As3 I3 Sc1 V1 [Pm], -1.2% biaxial strain parallel to (001); PBE+D3(BJ); volume: 27 Å³ per atom
ordered ZnS<sub>0.75</sub>Se<sub>0.25</sub> [P3m1], +1% biaxial strain parallel to (0001); PET-OMat-S (machine-learned potential); volume: 21 Å³ per atom
C2 Si1 Zr1 [P3m1]; MACE-MPA-0 (machine-learned potential); volume: 13 Å³ per atom
ordered Ga<sub>0.25</sub>Al<sub>0.75</sub>N [P-43m]; GGA-PBE; volume: 11 Å³ per atom
Pb5Zr3Ti2O15 [R3m], -1.2% biaxial strain in the (0001) plane; MACE-MPA-0 (machine-learned potential); volume: 14 Å³ per atom
Pd1 Ti2 Zn1 [P4/mmm], -1% biaxial strain parallel to (001); PET-OMAD-S (machine-learned potential) (remark: doubtful: it relaxed to a cell whose proportions differ from the given one's by over 8%); volume: 15 Å³ per atom
Ag1 As2 Cu1 S2 [Pmc2<sub>1</sub>]; GGA-PBEsol; volume: 21 Å³ per atom
Si2GeSn [P-4m2], -0.8% uniaxial strain along [110]; PET-OMAD-S (machine-learned potential); volume: 24 Å³ per atom
SiO2 [I4/mmm], at 6 GPa; non-SCC DFTB (tight binding); volume: 16 Å³ per atom; vs measured: SiO2 (P3221) at ambient pressure: volume = 12.58 Å³/atom (298 K, diffraction)
Ir1 O2 [P4<sub>2</sub>/mnm]; r²SCAN+D3(BJ); volume: 11 Å³ per atom; vs measured: volume = 10.68 Å³/atom (diffraction)
In3TlSb2Bi2 [Cm]; GGA-PBEsol; volume: 37 Å³ per atom
zinc-blende ZnS, +3% biaxial strain parallel to (001); PET-OMat-S (machine-learned potential); volume: 21 Å³ per atom; vs measured: unstrained ZnS (F-43m): volume = 19.78 Å³/atom (diffraction)
Cl4 Cs1 Mn1 Rb1 [I4mm], collinear AFM, moments changing sign from one (110) plane to the next; GGA-PBE; volume: 32 Å³ per atom
ordered Ge<sub>0.5</sub>Sn<sub>0.5</sub>O<sub>2</sub> [Cmmm]; GGA-PBEsol; volume: 11 Å³ per atom
Al3 Te4 [Fd-3m]; GGA-PBEsol; volume: 28 Å³ per atom
Cs2TlBiCl6 [Fm-3m]; AM05; volume: 38 Å³ per atom